## orthorhombic magnesium zinc oxide (MgZn2O3) [Cmc21]
DSH results
calculated band-gap energy: 4.91 eV
observed: MgZn2O3 (alloy, P63mc): band gap 3.99 eV (film, optical transmission)

## rhombohedral intermetallic Ca2Co3Au [R-3m], under biaxial strain of +2% in the (10-10) plane, other dimensions fixed
HISS results
calculated band-gap energy: 0.00 eV

## orthorhombic intermetallic ScZnSn [Cmcm]
HSEsol results
calculated band-gap energy: 0.00 eV

## orthorhombic intermetallic W2Ru5Ag [Amm2]
DFT (LDA) results
calculated band-gap energy: 0.00 eV

## monoclinic potassium tin lead fluoride (K2SnPbF6) [Pm]
DFT-HSE06 results
calculated band-gap energy: 4.52 eV

## tetragonal B2NP [P-4m2], (001) biaxial strain, ε = +1%
DFT-HSE06 results
calculated band-gap energy: 1.47 eV

## tetragonal AgSc2AsSe2 [I-4m2], uniaxial strain ∥ [100]: +2%
DFT-HSE06 results
calculated band-gap energy: 1.92 eV

## Cs4SSe [P4/mmm]
DFT-HSE06 results
calculated band-gap energy: 2.74 eV

## monoclinic Al4N3P [Cm]
DD-RSH-CAM results
calculated band-gap energy: 1.49 eV

## monoclinic tungsten(VI) oxide [P21/c], uniaxial strain ∥ [010]: +2%
DFT-PBEsol results
remark: doubtful: the cells may differ in a second way, such as a distortion that only some of them made, so their differences needn't come from the stated change
calculated band-gap energy: 1.44 eV
observed: unstrained WO3 (P21/c): band gap 2.7 eV (indirect)

## orthorhombic Cu2SiO3 [Cmc21], (100) biaxial strain, ε = +0.8%
mBEEF results
calculated band-gap energy: 1.50 eV

## rhombohedral scandium(III) telluride (Sc2Te3) [R-3c]
GW (G0W0 from r2SCAN) results
calculated band-gap energy: 1.44 eV